DFT results

compound; symmetry; functional; remark; calculated energy gap [eV]; experimental value
CaFe2O4-type BaHo2O4; -; r2SCAN; 4f levels left out; 3.80; -
rutile GeO2; -; HSE06 with spin-orbit coupling; -; 3.74; band gap 4.68 eV (rutile)
tetragonal Li2SnSiS4; I-42m, tetragonal; r2SCAN+rVV10; -; 2.14; -
orthorhombic MgGaAlO4; Imma, orthorhombic; HSE06; -; 5.29; -
hexagonal TlSc3N2; P63/mmc, hexagonal; r2SCAN+rVV10; -; 0.00; -
monoclinic La12Bi3PaO28; C2/m, monoclinic; r2SCANh; -; 2.96; -
monoclinic Pd5Te2; C2/m, monoclinic; r2SCAN+rVV10; -; 0.00; -
tetragonal CuCr2O4; I41/amd, tetragonal; r2SCAN+U; -; 0.52; -
clinopyroxene-type LiVO3; -; HSE06; -; 4.65; band gap 3.1 eV (powder, 295 K, diffuse reflectance)
κ-Ga2O3; Pna21; HSE06; -; 4.28; band gap 4.9 eV (κ)
tetragonal K2TeBr2Cl4; I4/m, tetragonal; HSE06; -; 2.96; -
MgHgSi2P4; I-4; r2SCANh; -; 2.27; -
LiNbO2; P63/mmc; HSE06; -; 2.41; -
hexagonal ErMn6Sn6; P6/mmm, hexagonal; r2SCAN; 4f levels left out; 0.00; band gap 0 eV (metallic, no gap)
eulytite-type Bi4Ge3O12; -; HSE06; -; 4.96; band gap 4.1 eV (eulytite, 298 K, approximate value)
tetragonal Ag6GeO4(SO4); I41/amd, tetragonal; r2SCAN; -; 0.00; -